Simulation summary

According to PBE+D3(BJ), TiMoS3Se in P3m1 has a V/N of 18 Å³ per atom.
According to r2SCAN+rVV10, Ti₄SSeTe₆ in Pm has a density of states N(E) averaged over approximately EF ± 0.4 eV of 0.436 states/eV per atom.
At the DFT (PBE) level, TaCrN₂ in P3̄m1 (on the lattice of TaMoN2) shows a magnetic moment per atom of 0.3 μB/atom.
According to DFT (PBE), TaWMoN3 in P3m1 (-1% biaxial strain in the (0001) plane) has a density of states N(E) averaged over approximately EF ± 0.2 eV of 0.497 states/eV per atom, an energy relative to the unstrained structure of 4.208 meV per atom and an average in-plane stress (σxx + σyy)/2 (tensile > 0) of -6.484 GPa.
According to Vashishta (force field), α-quartz silicon(IV) oxide in P3₁21 has a lowest optical phonon frequency at Γ (imaginary shown as negative) of 114.1 cm-1.
According to PET-OMAD-S (machine-learned potential), Pb4CdSe3Te2 in Cm has a V/N of 29 Å³ per atom.
According to EAM (force field), NiAgCu2 in P2 (+3% biaxial strain in the (001) plane) has a V/N of 14 Å³ per atom.
At the PET-OMat-S (machine-learned potential) level, CoPtAl₂ in Pmc2₁ shows a K0 of 148 GPa.
At the DFT (PBE) level, BaCd2P2 in P-3m1 (-0.8% biaxial strain in the (0001) plane) (remark: doubtful) shows a mean electronic dielectric constant ε∞ of 12.57 and a mean long-wavelength refractive index of 3.545.
According to MACE-MPA-0 (machine-learned potential), Pd₃Co₃GeSi₂ in P6̄ has a heat of formation of -0.4 eV atom⁻¹.
According to MACE-MPA-0 (machine-learned potential), CoPt3SiGe3 in Pm has a heat of formation of -0.5 eV atom⁻¹.
At the DFT (PBEsol) level, NaH2AlCO5 in Imma shows an a of 5.593 Å, a unit cell dimension b of 6.743 Å, a unit-cell edge length c of 10.27 Å, a calculated density of 2.470 g/cm3, a mean nearest-neighbour (NN) spacing of 1.341 Å and a distance from sodium to the closest atom in its first coordination shell of 2.357 Å. In experiments on it, a = 5.585, b = 6.759, c = 10.425 Å (diffraction, on the paper's own axes) and the density is 2.42 g/cm³ (dawsonite).